{"formula": "AgTi", "sg": "Pmma, No. 51", "case": "(010) plane strained biaxially by +1.2%", "xc": "HSE03", "remark": "doubtful", "energy relative to the unstrained cell [meV/atom]": 2.751}
{"formula": "rhombohedral FeBiO3", "sg": "R3c, No. 161", "xc": "SCAN+rVV10", "largest spin moment on one atom [μB]": 3.957, "lab value": "ordered moment = 3.8 μB (for Fe, approximate)"}
{"formula": "AgScY2", "sg": "P4mm, No. 99", "xc": "r2SCAN+SOC", "density of states within about 0.2 eV of the Fermi level [states/eV per atom]": 1.478, "mean Fermi velocity [10⁵ m/s]": 2.301}
{"formula": "ordered CdSe0.6Te0.4", "sg": "R3m, No. 160", "xc": "DFT (PBEsol)", "remark": "without LO-TO splitting", "highest zone-center phonon [cm-1]": 190}
{"formula": "Zn6SeSTe4", "sg": "I222, No. 23", "case": "(010) plane strained biaxially by -1.6%", "xc": "PET-OMat-S+D3(BJ) (machine-learned potential)", "volume [Å³/atom]": 22.7}
{"formula": "GaAl2B2P5", "sg": "Cm, No. 8", "case": "+1.5% [010] uniaxial strain", "xc": "DFT (r2SCAN)", "remark": "without LO-TO splitting", "highest zone-center phonon [cm-1]": 688}
{"formula": "AuRb2I", "sg": "R-3m, No. 166", "xc": "SevenNet-l3i5 (machine-learned potential)", "shear modulus (Hill average) [GPa]": 3.10, "Young's modulus (Hill average) [GPa]": 8.42, "elastic constant C11 [GPa]": 13.69, "elastic constant C12 [GPa]": 6.61, "elastic constant C13 [GPa]": 9.23, "elastic constant C33 [GPa]": 12.29}
{"formula": "wurtzite-stannite Cu2ZnSiS4", "xc": "DFT (r2SCAN)", "volume [Å³/atom]": 17.9, "lab value": "volume = 18.26 Å³/atom (296 K, diffraction)"}
{"formula": "Hg2MgS3", "sg": "Cc, No. 9", "xc": "DFT (r2SCAN)", "lowest optical phonon at the zone centre (negative if imaginary) [cm⁻¹]": 22.19}
{"formula": "TiZrHfSe6", "sg": "P312, No. 149", "case": "at 0.5 GPa", "xc": "r2SCAN+D3(BJ)", "lattice constant a [Å]": 6.391, "lattice constant c [Å]": 6.074, "density [g/cm³]": 6.117, "mean distance to the nearest neighbour [Å]": 2.595, "shortest distance from Ti to its first shell of neighbours [Å]": 2.576, "longest distance from Ti to its first shell of neighbours [Å]": 2.576}
{"formula": "Al6Zr2Sc", "sg": "P6/mmm, No. 191", "xc": "PET-OMat-S (machine-learned potential)", "bulk modulus [GPa]": 98}
{"formula": "CoPt3Fe2", "sg": "C2/m, No. 12", "xc": "PET-OMat-S (machine-learned potential)", "volume [Å³/atom]": 13.8}